Within B3LYP, KTP-type thallium titanyl phosphate (remark: of the electrons alone, at long wavelengths) is found to have a refractive index of 1.94 and a birefringence of 0.0473.

hexagonal bismuth tellurochloride (space group #186) was studied in r2SCAN meta-GGA, where its lattice constant a equals 4.286 Å and its lattice constant c equals 13.046 Å. Experiment gives it a = 4.245, c = 12.399 Å (hexagonal layered low-pressure phase, single crystal, single-crystal XRD).

alpha-bismuth telluride was studied in vdW-DF2, Reuss's bound, as under hydrostatic pressure, where its bulk modulus equals 19 GPa. As measured, it has a bulk modulus of 32.5 GPa (alpha, rhombohedral tetradymite).

orthorhombic Zn2PN3 (space group #36) (geometry: r2SCAN) was studied in DD-r2SCANH with spin-orbit coupling, where its calculated band gap equals 4.76 eV. Measurements on it find a band gap of 3.7 eV (powder, diffuse reflectance).

monoclinic manganese metasilicate (space group #14) was studied in r2SCAN0, where its elastic constant C33 equals 125 GPa, its elastic constant C44 equals 61.0 GPa and its elastic constant C66 equals 59.9 GPa.

Within BLYP, orthorhombic aluminum oxychloride (space group #59) (remark: it relaxed far from the starting structure) is found to have a volume of 25.2 Å³ per atom. In the lab, it shows a volume of 16.71 Å³/atom (diffraction).

Within BEEF-vdW, CaF2-type cobalt disilicide is found to have an energy of formation of -0.39 eV per atom. Experiment gives it a formation enthalpy of -100 kJ/mol.

Within DFT (PBE), rhombohedral BiFeO3 (space group R3c) is found to have a bulk modulus of 94 GPa. Experiment gives BiFeO3 (R3c) a bulk modulus of 100 GPa (powder, synchrotron XRD in a diamond anvil cell at room temperature).

Within r2SCAN+D4, zinc-blende copper(I) bromide is found to have an energy of formation of -0.30 eV per atom. In the lab, it shows a formation enthalpy of -104.6 kJ/mol (sphalerite).

Within optB88-vdW, orthorhombic CeRhAs (space group #62) is found to have an energy of formation of -1.14 eV per atom.

Within DFT (PBEsol), hexagonal LaCu2 (space group #191) is found to have a lattice constant a of 4.270 Å and a lattice constant c of 3.769 Å. In the lab, it shows a = 4.346, c = 3.82 Å (300 K, powder X-ray diffraction).

zircon-type dysprosium vanadate was studied in optB88-vdW, where its bulk modulus equals 139 GPa. When DyVO4 (I41/amd) is measured, the bulk modulus is 140 GPa (from the elastic constants).

FeSi-type osmium monosilicide (space group #198) was studied in rVV10, where its volume equals 14.1 Å³ per atom. Experiment gives OsSi (P213) a volume of 13.22 Å³/atom (diffraction).

B27-titanium monoboride was studied in RPBE, where its lattice constant a equals 6.153 Å, its lattice constant b equals 3.071 Å and its lattice constant c equals 4.598 Å. Experiment gives it a = 6.14, c = 4.57 Å (polycrystal, Debye-Scherrer X-ray powder diffraction, on the paper's own axes).

Within MS2, orthorhombic CsTbCdSe3 (space group #63) is found to have an energy of formation of -1.44 eV per atom.

Within CAM-B3LYP, rock-salt barium oxide (geometry: r2SCAN) is found to have a calculated least direct gap of 6.45 eV. Experimentally, it has a smallest direct gap of 3.98 eV (NaCl type, single crystal, 2 K, direct gap at X point).